DFT results

formula; space group; case; method; remark; result; expt.
SrH4O2I2; No. 12; neutral native O interstitial (O_i), relative to the pure elements, supercell of 27 atoms; N12; doubtful: it includes the strain energy of another functional's geometry; ΔEf 0.24 eV; -
Zr2Hf2SSe7; No. 156; -; PBE0-1/3+SOC; -; "computed largest energy gap near the Fermi level 1.984 eV; computed E_LUMO − E_HOMO 1.984 eV"; -
VNbHf2N4; No. 8; neutral N vacancy (Vac_N) (next to 4 Hf, 1 Nb and 1 V), relative to the pure elements, supercell of 32 atoms; HSE06; doubtful: it includes the strain energy of another functional's geometry; ΔEf 3.16 eV; -
CuAlCl4; I-4; Ti substituting for Al, 1 in 5; HSE06; doubtful; computed largest energy gap near the Fermi level 2.555 eV; undoped CuAlCl4 (P-42c): optical gap = 4.3 eV (powder, diffuse reflectance edge)
TiZrHf2Se8; No. 10; ultrathin sheet, 2 layers thick; rVV10; -; EA 5.42 eV; -
AcCsSSe; No. 160; (11-20) face, film 4.5 angstroms in thickness; r2SCAN; -; EA 1.84 eV; -
MgB2S4; No. 87; (100) face, film 13.5 angstroms in thickness; HSE06; -; computed VBM–CBM gap 3.27 eV; -
VMnRuZn; F-43m; (110) surface, 6.2 Å film; PBEsol; doubtful; net magnetization 0.52 μB/atom; -
SnGe8C; No. 8; neutral native Ge interstitial (Ge_i), relative to the pure elements, supercell of 30 atoms; BEEF-vdW; doubtful: it includes the strain energy of another functional's geometry; ΔEf -0.06 eV; -
rock-salt MgSe; No. 225; Se-site Bi (BiSe), 1 out of 27; r2SCAN; -; "lattice parameter a 5.500 Å; avg. dopant–NN distance (6 neighbors) 2.882 Å; lattice volume change on a per-atom basis 1.499 %"; -
Zn5Ir6Ge; No. 65; neutral Ge antisite on the Zn site (GeZn) (site 3 of 3), relative to the pure elements, supercell of 36 atoms; rev-vdW-DF2; doubtful: it includes the strain energy of another functional's geometry; ΔEf -0.25 eV; -
Ga4Pt23CuMg4; No. 139; -; r2SCAN+SOC; -; density of states N(E) averaged over approximately EF ± 0.4 eV 0.640 states/eV per atom; -
AuFeSb4; No. 14; Au-site Pd (PdAu), 1 out of 4; r2SCAN; -; "lattice parameter a 6.417 Å; cell parameter along the b axis 6.450 Å; lattice parameter c 6.529 Å; avg. dopant–NN distance (6 neighbors) 2.780 Å; lattice volume change on a per-atom basis -0.820 %"; -
GaIrGe2; No. 63; (110) face, film 7.1 angstroms in thickness; MACE-MPA-0 (machine-learned potential); -; γ_surf 1.10 J m⁻²; -
Ca4Rb2KCsAs4; No. 107; -; r2SCAN+rVV10; -; ΔEf -1.04 eV/atom; -
K2RbFrBr4; No. 10; -; r2SCAN; -; ΔEf -2.06 eV/atom; -
Ga2VO4; No. 74; vanadium-site Mo (Mo_V), 1 out of 4; PBEsol; -; "density of states N(E) averaged over approximately EF ± 0.4 eV 0.234 states/eV per atom; spin polarisation near the Fermi level 19.79 %; total magnetic moment per cell 0.198 μ_B; maximum local spin moment 1.966 μ_B"; -
CrPO5; No. 85; -; optPBE-vdW; -; electron band mass 2.48 m_e; -
Cu4Ag3; No. 166; -; WC; doubtful: it includes the strain energy of another functional's geometry; ΔEf 0.12 eV/atom; -
TlCa3N; No. 221; Ca-site Na (NaCa), 1 out of 24; r2SCAN+SOC; doubtful: it includes the strain energy of another functional's geometry; substitutional energy 1.51 eV; -
Ga2Rh3S2; No. 166; -; PET-OMat-S (machine-learned potential); -; bulk modulus 118 GPa; -
Cr2PbK2O8; No. 166; neutral native Pb interstitial (Pb_i), 26-atom host supercell; DD-r2SCANH; doubtful; computed largest energy gap near the Fermi level 1.804 eV; -
In3GaAl2N6; C2; (100) surface, 9.9 Å film; r2SCAN; -; computed VBM–CBM gap 1.13 eV; -
NaCl-type GaTe; -; Te-site I (ITe), 1 out of 16; PBEsol; -; "lattice parameter a 5.826 Å; avg. dopant–NN distance (6 neighbors) 3.014 Å; lattice volume change on a per-atom basis 1.052 %"; -
Zr2Pd3CoSi4; No. 21; -; LDA+SOC; -; net magnetization 0.08 μB/atom; -
K2CaSnO4; P2/m; neutral K vacancy (site 2 of 2), 32-atom cell; r2SCAN; -; "total magnetic moment per cell 1 μ_B; maximum local spin moment 0.139 μ_B"; -
Ga3AuLa3Ge2; No. 189; (10-10) face, film 6.3 angstroms in thickness; PBEsol; -; γ_surf 0.94 J m⁻²; -
AlCuSeTe; No. 24; Se-site Sb (SbSe), 1 out of 8; PBEsol+D3; doubtful: it includes the strain energy of another functional's geometry; substitutional energy 1.75 eV; -
Cd4Zn4SSe7; P3m1; -; HSE06; -; "computed largest energy gap near the Fermi level 1.688 eV; computed E_LUMO − E_HOMO 1.688 eV"; -
RhIr2Fe; No. 25; (110) face, film 8.7 angstroms in thickness; rev-vdW-DF2; "not the ground state; doubtful: it includes the strain energy of another functional's geometry"; γ_surf 2.53 J m⁻²; -
HgScRbBr6; No. 149; neutral Br vacancy (VBr), relative to the pure elements, supercell of 27 atoms; r2SCAN; -; ΔEf 2.28 eV; -
PdFe2Cu2Ni2; P-1; -; BEEF-vdW; -; net magnetization 0.99 μB/atom; -